CdCoC2O6 in R-3 by mBJ -> highest spin magnetic moment among all atomic sites 2.819 μ_B
WTe2 in Pmn2_1, 2D form, 2L by PBE+D3(BJ) -> vacuum work function 4.38 eV [measured: WTe2 (Pmn21): work function = 4.9 eV ((001) face, laser ARPES)]
Na2Sb2TeSe3 in Pm by DFT-PBEsol -> incompressibility 37 GPa
In3Ga2As5 in Cm, (010) surface plane, slab thickness = 8.5 Å by PBE+D3(BJ) -> calculated smallest valence-to-conduction band gap at the same k-point 0.922 eV
4H-Ag in P63/mmc, Pb substituting for Ag (site 2 of 2), 1 in 36 by LAK -> density of states N(E) averaged over approximately EF ± 0.4 eV 0.262 states/eV per atom
VTaC2 in R-3m by DFT-PBE -> volume 10.2 A^3/atom
Ge5STe4 in Cm by MACE-MPA-0 (machine-learned potential) (remark: without LO-TO splitting) -> top zone-centre optical mode 223 cm^-1
HgZnS2 in Cm, neutral S vacancy (V_S) (site 4 of 6), 36 atoms per supercell by DFT-PBE -> mean radial shift ⟨Δr⟩ of the defect's first neighbours (negative if inward) -0.071 Å, maximum change in position of a host atom 0.776 Å
TaNbCo4 in F-43m, Mn substituting for Co, 1 in 16 by DFT-PBEsol -> density of states N(E) averaged over approximately EF ± 0.4 eV 1.419 states/eV per atom, spin polarisation in the vicinity of the Fermi level -5.21 %, total spin moment per cell 4.84 μ_B, highest spin magnetic moment among all atomic sites 1.376 μ_B
Cu6PtNi in P-6m2 by PET-OMat-S (machine-learned potential) -> VRH shear modulus G 50.69 GPa, Young's modulus E in the Hill approximation 137.5 GPa, c11 237.0 GPa, c12 140.0 GPa, c13 103.6 GPa, c33 271.7 GPa
PdPtSTe in Pmm2, neutral Te vacancy, 32-atom cell, from the pure elements by SevenNet-0 (machine-learned potential) -> E_f 1.94 eV
BaSrZr2O6 in Fm-3m by MACE-MPA-0 (machine-learned potential) -> VRH shear modulus G 86.69 GPa, Young's modulus E in the Hill approximation 218.8 GPa, c11 299.8 GPa, c12 79.80 GPa, c44 73.89 GPa, maximum phonon frequency at Γ (simulation cell) 779.7 cm^-1